First-principles data

With MACE-MPA-0 (machine-learned potential), we obtain for Al₅Ge [Cmmm] a V/N of 16.8 A^3/atom.

Calculations on TaNbSi₃C₅ [P3m1] (P = 6 GPa) with HISS+SOC yield a V/N of 11.4 A^3/atom.

With PET-OMat-S (machine-learned potential), we obtain for Pb₂CdSnSe₄ [R3m] a V/N of 27.8 A^3/atom.

Calculations on Ga3SbAs2 [I-4m2] with PBEsol yield a V/N of 24.6 A^3/atom.

Calculations on La₂Fe₂Al₂C [C2/m] with HSE12s yield a V/N of 19.1 A^3/atom.

Calculations on CuSeO3 [P-1] (at 6 GPa) with r2SCAN+D3(BJ) (remark: not the ground state) yield a V/N of 11.7 A^3/atom. In the lab, CuSeO3 (P21/c) at ambient pressure shows a volume of 13.36 Å³/atom (diffraction).

With r²SCAN, we obtain for CrS (chromium(II) sulfide) [P6₃/mmc] (remark: not the ground state) a V/N of 16.7 A^3/atom. In the lab, CrS (P63/mmc) shows a volume of 14.81 Å³/atom (diffraction).

With HSE06, we obtain for Y₃GaN [Pm3̄m] (+0.8% axial strain in the [001] direction) a V/N of 21.3 A^3/atom.

Calculations on Cu₂CdSiTe₃S [Cm] with r²SCAN yield a V/N of 25.5 A^3/atom.

With HSE06, we obtain for ordered Hf₁.₅Ti₀.₅Pd [P4mm] a V/N of 18.6 A^3/atom.

Calculations on InGaAl2N4 [C2/m] with PBEsol yield a V/N of 9.7 A^3/atom.

Calculations on NaGaAs [C2/m] (P = 6 GPa) with HSE06 yield a V/N of 20.6 A^3/atom.

Calculations on SrCdSi [I4̄m2] with r²SCAN yield a V/N of 26.7 A^3/atom.

With BEEF-vdW, we obtain for Ag2In2Sb [P-3m1] (remark: doubtful: it relaxed to a cell whose proportions differ from the given one's by over 8%) a V/N of 26.4 A^3/atom.

With LDA, we obtain for ordered ScTe₀.₅Se₁.₅ [P1] a V/N of 24.1 A^3/atom.

With MACE-MPA-0 (machine-learned potential), we obtain for CdEr₃N [Pm3̄m] a V/N of 21.8 A^3/atom.

Calculations on K2MgH3F [Immm] (at 1.5 GPa) with r²SCAN yield a V/N of 14.8 A^3/atom.

Calculations on FeNi₃Al₄ [P4/mmm] (ε_biax = -2.4% in the (100) plane) with EAM (force field) (remark: doubtful: this method may have relaxed the cell to another structure than the given one) yield a V/N of 14.4 A^3/atom.

With SevenNet-0 (machine-learned potential), we obtain for ZnSiN2 [I-42d] (at 10 GPa) a V/N of 10.1 A^3/atom.

With optB88-vdW, we obtain for Hf3Si3N8 [R-3m] a V/N of 10.8 A^3/atom.

Calculations on BaSe₃ (barium triselenide) [P4̄2₁m] with PBEsol yield a V/N of 26.9 A^3/atom. Measurements on it find a volume of 28.15 Å³/atom (diffraction).

Calculations on AuAg [Pmmn] with r²SCAN yield a V/N of 17.5 A^3/atom.

Calculations on MoTe₃S₈ [R3̄m] with rVV10 yield a V/N of 24.5 A^3/atom.

With SevenNet-l3i5 (machine-learned potential), we obtain for Cu3SbS4 [P-43m] a V/N of 19.9 A^3/atom. Measurements on Cu3SbS4 (I-42m) find a volume of 19.55 Å³/atom (diffraction).